Calculations on Na2Mn4Cl11 in C2/m, monoclinic with r²SCAN+U yield a calculated energy gap of 0.00 eV. With DFT-LDA, we obtain for KHgBi in Pnma a net magnetization of 0.00 Bohr magnetons per atom. With r²SCAN+U+rVV10, we obtain for RbNiBr3 (rubidium nickel tribromide) in P63/mmc, hexagonal a ΔHf of -1.22 eV atom⁻¹. With r²SCAN+U, we obtain for Ra2FeO3I in P4/nmm, tetragonal a net magnetization of 0.00 Bohr magnetons per atom. Calculations on Na2ZnSe2 in Ibam, orthorhombic with HSE06 hybrid DFT yield a calculated energy gap of 2.88 eV. As measured, it has a band gap of 2.9 eV (powder, diffuse reflectance). With r2SCAN meta-GGA, we obtain for CrAl2 in I4/mmm, tetragonal (no spin) a ΔHf of 0.09 eV atom⁻¹. With DFT (PBE), we obtain for PbI2 in I41/amd a calculated Eg^dir of 2.06 eV. Experiment gives PbI2 (hexagonal, P-3m1) a band gap of 2.32 eV (298 K). With r²SCAN+rVV10, we obtain for LaAgSeI2 in R-3m, rhombohedral a ΔHf of -1.33 eV atom⁻¹. With r2SCAN meta-GGA, we obtain for Al3(BO3)2F3 in R32, rhombohedral a net magnetization of 0.00 Bohr magnetons per atom. With r2SCAN meta-GGA, we obtain for TiAuGa in P63/mmc, hexagonal a crystallographic density Dx of 10.59 g/cm^3, a decomposition energy ΔEd (compound minus competing phases) of 9 meV per atom, an atomisation energy per atom of 4.12 eV atom⁻¹ and an electronic density of states at the Fermi level N(EF) of 0.53 per eV per atom. Calculations on Li5In2Al3S10 in C2, monoclinic with HSE06 hybrid DFT yield a calculated energy gap of 4.01 eV. With r2SCAN meta-GGA, we obtain for Hf9Se in P-6m2, hexagonal a crystallographic density Dx of 12.73 g/cm^3, a decomposition energy ΔEd (compound minus competing phases) of 43 meV per atom, an atomisation energy per atom of 6.21 eV atom⁻¹ and an electronic density of states at the Fermi level N(EF) of 0.54 per eV per atom.